Benchmark for EuPO4 (P21/c)

### Volume
| source | value | notes |
|---|---|---|
| expt. | 11.73 Å³/atom | diffraction |
| expt. | 11.57 Å³/atom | diffraction |
| optB88-vdW | 12.13 Å³/atom | calculated |
| PBE0 | 11.85 Å³/atom | calculated |
| revPBE+D3 | 12.11 Å³/atom | calculated |
| optB86b-vdW | 12.02 Å³/atom | calculated |
| r2SCANh | 11.75 Å³/atom | calculated |
| DFT-r2SCAN | 11.89 Å³/atom | calculated |
| DFT (LDA) | 11.38 Å³/atom | calculated |
| BEEF-vdW | 12.73 Å³/atom | calculated |
| B3LYP | 12.18 Å³/atom | calculated |
| vdW-DF-cx | 11.9 Å³/atom | calculated |
| DFT-PBEsol | 11.82 Å³/atom | calculated |
| DFT-PBE | 12.4 Å³/atom | calculated |
| DFT-HSE06 | 11.86 Å³/atom | calculated |
| LAK | 12.14 Å³/atom | calculated |

### Shear modulus
| source | value | notes |
|---|---|---|
| expt. | 63 GPa | monazite |
| expt. | 62 GPa | polycrystal |
| PBE0 | 60.3 GPa | calculated |
| DFT-PBE | 47.2 GPa | calculated |
| r2SCANh | 63.5 GPa | calculated |
| DFT (LDA) | 62.3 GPa | calculated |
| DFT-HSE06 | 59.5 GPa | calculated |
| HSEsol | 65.7 GPa | calculated |
| PBE+D3 | 52.8 GPa | calculated |
| DFT-PBEsol | 55.1 GPa | calculated |
| B3LYP | 56.5 GPa | calculated |
| r2SCAN+D3 | 62 GPa | calculated |
| DFT-r2SCAN | 59.5 GPa | calculated |
| RPBE | 36.8 GPa | calculated |
| r2SCAN0 | 66.6 GPa | calculated |
| revPBE+D3 | 51.8 GPa | calculated |

### Bulk modulus
| source | value | notes |
|---|---|---|
| expt. | 127 GPa | polycrystal |
| r2SCAN0 | 134 GPa | calculated |
| DFT (LDA) | 126 GPa | calculated |
| DFT-PBE | 92.9 GPa | calculated |
| BLYP | 86.2 GPa | calculated |
| HSEsol | 133 GPa | calculated |
| PBE0 | 123 GPa | calculated |
| r2SCANh | 128 GPa | calculated |
| HSE06+D3 | 132 GPa | calculated |
| PBE+D3 | 103 GPa | calculated |
| DFT-r2SCAN | 117 GPa | calculated |
| r2SCAN+D3 | 122 GPa | calculated |
| DFT-PBEsol | 109 GPa | calculated |
| DFT-HSE06 | 122 GPa | calculated |
| revPBE | 78.4 GPa | calculated |

### Formation energy
| source | value | notes |
|---|---|---|
| expt. | -1870 kJ/mol, or -3.231 eV/atom | formation enthalpy, powder, 298 K, oxide melt solution calorimetry |
| PBE0 | -2.874 eV/atom | calculated |
| DFT-PBEsol | -2.81 eV/atom | calculated |
| r2SCAN+D4 | -3.024 eV/atom | calculated |
| HSE06+D3 | -2.969 eV/atom | calculated |
| rVV10 | -2.876 eV/atom | calculated |
| PBE+D3 | -2.779 eV/atom | calculated |
| vdW-DF-cx | -2.835 eV/atom | calculated |
| DFT-PBE | -2.692 eV/atom | calculated |
| DFT-r2SCAN | -2.972 eV/atom | calculated |
| DFT-HSE06 | -2.859 eV/atom | calculated |
| BEEF-vdW | -2.678 eV/atom | calculated |
| vdW-DF3-opt2 | -2.897 eV/atom | calculated |
| DFT (LDA) | -3.101 eV/atom | calculated |
| vdW-DF2 | -2.876 eV/atom | calculated |

### Young's modulus
| source | value | notes |
|---|---|---|
| expt. | 162 GPa | monazite |
| expt. | 158 GPa | monazite |
| revPBE+D3 | 132 GPa | calculated |
| r2SCAN+D3 | 159 GPa | calculated |
| BLYP | 112 GPa | calculated |
| r2SCAN0 | 171 GPa | calculated |
| DFT-PBEsol | 142 GPa | calculated |
| DFT-r2SCAN | 153 GPa | calculated |
| DFT (LDA) | 161 GPa | calculated |
| r2SCAN+D4 | 158 GPa | calculated |
| DFT-HSE06 | 154 GPa | calculated |
| RPBE | 94.5 GPa | calculated |
| r2SCANh | 164 GPa | calculated |
| DFT-PBE | 121 GPa | calculated |
| HSE06+D3 | 170 GPa | calculated |
| PBE0 | 156 GPa | calculated |